Calculated properties

Experimentally, SnO (P4/nmm) has an ionisation energy of 4.65 eV (film, p-type, measured in air, photoelectron spectroscopy in air).
Q: What does LDA give for a sheet of α-SnO (P4/nmm) (5 layers)?
A: The VBM depth below vacuum is 4.5 eV.

Q: What does PBEsol give for a neutral fluorine interstitial (F_i) in ordered Ge0.25Si0.75O2 (C2, monoclinic) (24-site supercell)?
A: The total magnetization of the cell is 1 μ_B and the largest on-site spin moment is 0.351 μ_B.

Task: estimate the PBEsol result for Bi3SbSe2Te4 (Cm, monoclinic).
Answer: a-axis lattice constant 20.10 Å, b-axis length 4.275 Å, lattice parameter c 7.388 Å, D_calc 7.491 g/cc, average nearest-neighbor distance ⟨dNN⟩ 2.935 Å and conventional unit cell angle β 98.22 degrees

Task: estimate the SCAN result for the (11-20) surface of Ga2AlAsSb2 (P3m1) (8.5 Å film) (remark: doubtful: it includes the strain energy of another functional's geometry).
Answer: surface energy σ 0.6 J m⁻²

Q: What does HSE06@PBE give for the (1 0 0) GaIn2P3 surface (Imm2, orthorhombic) (d_slab = 4.0 Å)?
A: The VBM depth below vacuum is 5.8 eV.

Q: What does PET-OMat-S (machine-learned potential) give for ordered InP0.6As0.4 (R3m, rhombohedral)?
A: The Hill shear modulus is 29.02 GPa, the VRH Young's modulus is 73.67 GPa, the C11 is 97.89 GPa, the C12 is 33.88 GPa, the C13 is 27.58 GPa and the C33 is 105.3 GPa.

Measurements on bulk Ta2O5 (Amm2) find a band gap of 4.0 eV (powder, diffuse reflectance).
Q: What does RPBE give for the (1 1 0) surface of Ta2O5 (ditantalum pentoxide) (Cmmm, orthorhombic) (d_slab = 7.3 Å)?
A: The calculated lowest direct bandgap is 3.317 eV.

Task: estimate the r2SCAN result for a cadmium atom occupying an indium lattice site (CdIn) in Ag3In2Sn (P4/mmm, tetragonal) (on 1 of 8 sublattice sites) (remark: doubtful).
Answer: substitution energy -0.1 eV

Task: estimate the r2SCAN result for the (110) surface of YHg (Pm-3m) (7.8 Å film).
Answer: average nearest-neighbor distance ⟨dNN⟩ 3.181 Å, extent of the slab's atomic coordinates along the surface normal 5.212 Å and minimum interatomic distance 3.164 Å

Task: estimate the PBE result for the (0 1 0) O4VW surface (Cmmm, orthorhombic) (d_slab = 6.9 Å).
Answer: surface energy σ 0.7 J m⁻²

Task: estimate the PET-MAD-S 1.6 (machine-learned potential) result for GaInNSb (R3m, rhombohedral).
Answer: E_f 0.0 eV atom⁻¹

Task: estimate the r2SCAN result for the (0 1 0) orthorhombic barium dihydride surface (d_slab = 10.3 Å).
Answer: VBM depth below vacuum 4.0 eV

Task: estimate the PBE result for a (001) surface slab of In (indium metal) (about 13 Å thick, with molybdenum in place of the outermost indium).
Answer: magnetic moment 0.5 μ_B/atom

Q: What does HSEsol give for a sheet of W3SeS5 (remark: doubtful: it includes the strain energy of another functional's geometry)?
A: The enthalpy of mixing from the two-dimensional end members WSe2 and WS2 of the same structure type is 0.108 meV/atom.

Task: estimate the PBE result for a neutral sodium vacancy (VNa) (site 2 of 2) in Au2GeNa2Pb (Cm, monoclinic) (24-site supercell).
Answer: mean outward displacement of first-shell atoms from the defect site -0.024 Å and largest atomic shift in the host crystal 0.150 Å

Task: estimate the WC result for the (1 1 0) FeRu2Sn surface (Fm-3m, cubic) (d_slab = 8.7 Å).
Answer: magnetic moment 0.9 μ_B/atom